According to MACE-MPA-0 (machine-learned potential), HfTiSiGe in Pm (-3% biaxial strain in the (001) plane) has a volume of 16.1 Å³/atom.

At the rev-vdW-DF2 level, rock-salt TiN in Fm-3m shows a volume of 9.5 Å³/atom. Experiment gives TiN (Fm-3m) a volume of 9.51 Å³/atom (diffraction).

According to SevenNet-0+D3(BJ) (machine-learned potential), trigonal In₄Se₃S in P3m1, no. 156 (+2% biaxial strain in the (0001) plane) has a volume of 29.7 Å³/atom.

At the GGA-PBEsol level, trigonal BiGaN₂ in P3m1, no. 156 shows a volume of 15.9 Å³/atom.

According to GGA-PBE, trigonal Y₂InN₃ in P3̄m1, no. 164 has a volume of 14.2 Å³/atom.

According to GGA-PBEsol, tetragonal bismuth (Bi) in P4/nmm, no. 129 has a volume of 33.3 Å³/atom. When Bi (R-3m) is measured, the volume is 34.99 Å³/atom (4 K, diffraction).

At the r²SCAN level, hexagonal Mg₃BiPAs₂ in P6̄m2, no. 187 (at 1 GPa) shows a volume of 28.8 Å³/atom.

At the PET-OMAD-S (machine-learned potential) level, rhombohedral SiSn in R3̄m, no. 166 shows a volume of 26.9 Å³/atom.

At the GGA-PBE level, orthorhombic lead zirconate (PbZrO₃) in Amm2, no. 38 shows a volume of 14.9 Å³/atom. Measurements on it find a volume of 14.36 Å³/atom (diffraction).

At the SevenNet-0 (machine-learned potential) level, HfTa3O8 in R-3 (at 4.5 GPa) shows a volume of 11.1 Å³/atom.

At the GFN1-xTB (tight binding) level, monoclinic AlInGa₄P₄As₂ in Cm, no. 8 (+2% biaxial strain in the (100) plane) shows a volume of 23.6 Å³/atom.

At the DFT-LDA level, rhombohedral Al₂PAs in R3m, no. 160 (+3% biaxial strain in the (0001) plane) shows a volume of 22.1 Å³/atom.